When AlAu2Cu9 (space group P-3m1) is calculated with WC (remark: doubtful: it includes the strain energy of another functional's geometry), the mixing enthalpy with respect to Pm-3m AuCu3 and Pm-3m AlCu3 is 16.10 meV per atom.
We ran DFT (PBEsol) on rhombohedral barium titanium oxide (space group No. 160) and found that its lowest optical phonon frequency at Γ (imaginary shown as negative) is 164.1 cm^-1, its one-third of the trace of the high-frequency dielectric tensor is 6.006, its directionally averaged long-wavelength refractive index is 2.451 and its birefringence (n_e − n_o) is -0.091. Experiment gives BaTiO3 (P4mm) an electronic permittivity of 5.76 (approximate, square of visible refractive index 2.4), a refractive index of 2.4 (average) and a size of the birefringence of 0.07 (single crystal).
We ran DFT (PBEsol) on CdB2GeO6 (space group No. 148) and found that its calculated min. direct gap is 3.784 eV.
When arsenic(III) selenide (space group No. 164) is calculated with rev-vdW-DF2, the lowest optical phonon frequency at Γ (imaginary shown as negative) is 64.76 cm^-1.
We ran rMS-RPBEl on CaYCd2 (space group Fm-3m) and found that its average DOS within approximately ±0.2 eV of the Fermi level is 0.575 states/eV per atom and its Fermi-surface average of v_F is 5.950 10⁵ m/s.
When Au2Mn (space group No. 139) is calculated with DFT (PBEsol), the ΔH_f is -0.1 eV atom⁻¹.
We ran vdW-DF2 on Ga2TeSe2 (space group No. 8) and found that its ΔH_f is -0.4 eV atom⁻¹.
When Pt3W (space group No. 194) is calculated with PET-OMat-S (machine-learned potential), the lowest optical phonon frequency at Γ (imaginary shown as negative) is 46.23 cm^-1.
When ZrBaSi2O7 (space group No. 5) (cell parameters taken from SrZrSi2O7) is calculated with HSE06+BSE, the electron–hole binding energy of the lowest direct excitonic state is 1.400 eV, the lowest bright exciton energy is 5.307 eV and the BSE refractive index at 589 nm is 1.934.
When ScRbTe2 (space group No. 194) (biaxial ε_∥ = -0.8%, (0001) plane) is calculated with hybrid DFT (HSE06), the calculated energy band gap is 1.6 eV.
When Sn2LaMg (space group No. 123) is calculated with DFT (PBEsol), the atomic volume is 26 Å³/atom.
We ran SCAN+rVV10 on monoclinic Cu2SiS3 (biaxial ε_∥ = -1.5%, (001) plane) and found that its calculated min. direct gap is 1.541 eV. In experiments on unstrained Cu2SiS3 (Cc), the band gap is 2.56 eV (powder).
We ran hybrid DFT (HSE06) on AuPdSrSi2 (space group No. 22) and found that its calculated energy band gap is 0.0 eV.
We ran hybrid DFT (HSE06) on GaZnTi2 (space group No. 139) (cell parameters taken from Ti2ZnSn) and found that its calculated energy band gap is 0.0 eV.
When In2AlBN4 (space group I-4) (-1% uniaxial strain along [110]) is calculated with DFT (r2SCAN), the atomic volume is 11 Å³/atom.
When scandium(III) selenide (space group No. 71) (under uniaxial strain of +1% in the [010] direction) is calculated with DFT (PBEsol), the energy difference ΔE with respect to the unstrained lattice is 0.994 meV per atom and the uniaxial stress σ (positive in tension) is 1.447 GPa.